When SrZn5 (Pnma) is measured, the volume is 19.59 Å³/atom (diffraction). According to HSE06, SrZn₅ in No. 191 has a mean atomic volume of 20.3 Å3/atom.
According to PET-OMat-S (machine-learned potential), MgZrIrGa in F-43m has a mean atomic volume of 16.7 Å3/atom.
According to PET-MAD-S 1.6 (machine-learned potential), Cd3S2Se in P63mc has a mean atomic volume of 26.4 Å3/atom.
At the MS1 level, InGa₂AlN₂P₂ in No. 6 shows a mean atomic volume of 16.5 Å3/atom.
At the PET-OMat-S (machine-learned potential) level, BeSiP₂ in No. 122 shows a mean atomic volume of 16.9 Å3/atom.
At the optB88-vdW level, CsNa₂Bi in No. 59 shows a mean atomic volume of 40.1 Å3/atom.
According to LDA, Hg₄SnSe₅ in No. 139 has a mean atomic volume of 22.9 Å3/atom.
According to PBEsol, SrO3 in Aea2 (at 10 GPa) has a mean atomic volume of 12.4 Å3/atom.